Computed values

Ga1 In2 N4 Sc1 [P-42m] by DFT (PBEsol) -> calculated smallest direct gap 1.337 eV
Ge1 Ir3 Si2 Ti3 [P-6] by DFT-LDA -> density of states within about 0.2 eV of the Fermi level 0.721 states/eV per atom
MgCdTe2 [P3m1] by PBE+SOC -> hole mass (harmonic mean over directions) 0.257 m_e
Ca2MnNbO6 [P4/mmm] by DFT (PBE) -> volume 12.2 Å³/atom
Co1 Fe1 Mn2 [Immm] by r2SCAN meta-GGA -> net moment 2.72 μB/atom
Cl1 Hg2 P3 [C2/c], -0.8% uniaxial strain parallel to [100] by PET-OMAD-S (machine-learned potential) -> energy relative to the unstrained cell 0.198 meV/atom, uniaxial stress, positive in tension -0.369 GPa
Co2ZrSi2 [I4/mmm] by r2SCAN meta-GGA (remark: doubtful: it includes the strain energy of another functional's geometry) -> energy of formation -0.76 eV/atom
Ag1 Cu1 In4 [I422], +2% uniaxial strain parallel to [001] by PET-MAD-S 1.6 (machine-learned potential) -> lowest optical phonon at the zone centre (negative if imaginary) 51.63 cm⁻¹
2H-SiC by DFT (PBEsol) -> lowest optical phonon at the zone centre (negative if imaginary) 253.2 cm⁻¹, mean electronic relative permittivity 7.144, long-wavelength refractive index (mean over directions) 2.673, birefringence (extraordinary less ordinary index) 0.071; vs observed: electronic permittivity 6.84 (along c, long-wavelength limit of Cauchy fit to measured indices), refractive index 2.6686 (2H, at 500 nm); SiC (phase not stated): size of the birefringence 0.043 (visible)
tetragonal Mn2Sb [P4/nmm] by DFT (PBE) (remark: not the ground state) -> net moment 1.81 μB/atom; vs observed: saturation moment per atom 0.624 μB
defect chalcopyrite HgGa2S4 [I-4] by DFT (PBEsol) -> volume 22.2 Å³/atom; vs observed: volume 22.21 Å³/atom (diffraction)
Mg1 Pd3 [Pm-3m], same cell size and shape as MgAg3 by PBE+SOC -> density of states within about 0.2 eV of the Fermi level 1.005 states/eV per atom